{"formula": "Mo3PtSSe4Te3", "sg": "Pm", "xc": "rev-vdW-DF2", "calculated E_gap [eV]": 0.0}
{"formula": "wurtzite CdS", "sg": "P63mc", "case": "(11-20) surface, 4.2 Å film", "observed": "bulk CdS (P63mc): band gap 2.4 eV (bulk)", "xc": "DFT-PBE", "calculated E_gap [eV]": 2.3}
{"formula": "AuPd", "case": "thin (001)-oriented layer, t_film ≈ 12 Å, surface ∥ parent {111}_cubic, outermost Pd → Ag", "xc": "WC", "calculated E_gap [eV]": 0.0}
{"formula": "As2Cd2Sr(0001) slab", "sg": "P-3m1", "case": "7.3 Å slab", "xc": "HSEsol", "calculated E_gap [eV]": 1.0}
{"formula": "CoFeNi(100) slab", "sg": "Imm2", "case": "6.0 Å slab", "xc": "DFT (LDA)", "calculated E_gap [eV]": 0.0}
{"formula": "alpha-gallia(0001) slab", "case": "4.5 Å slab", "observed": "bulk Ga2O3 (α, corundum, R-3c): band gap 5.1 eV", "xc": "PBEsol+D3(BJ)", "calculated E_gap [eV]": 2.2}
{"formula": "CaCl2", "sg": "Fm-3m", "case": "(110) surface, 7.0 Å film", "observed": "bulk CaCl2 (Pnnm): band gap 10.5 eV (single crystal, XPS and quantum yield)", "xc": "DFT-PBEsol", "calculated E_gap [eV]": 4.3}
{"formula": "Li2HfWO6", "sg": "C2", "xc": "HSE06@PBE", "calculated E_gap [eV]": 5.3}
{"formula": "TiCoSi", "sg": "Pnma", "case": "(010) surface, 7.3 Å film", "xc": "DFT-PBE", "calculated E_gap [eV]": 0.0}
{"formula": "chlorargyrite (silver monochloride)", "observed": "band gap 3.0 eV", "xc": "PBE0@PBE", "calculated E_gap [eV]": 3.1}
{"formula": "GaN12Sc9Y2", "sg": "C2/m", "xc": "DFT-PBE", "calculated E_gap [eV]": 0.2}
{"formula": "SbVC2", "sg": "R3m", "case": "sheet, 3 layers", "xc": "SCAN", "remark": "doubtful: the gap is so narrow that the bands may be crossed or inverted", "calculated E_gap [eV]": 0.0}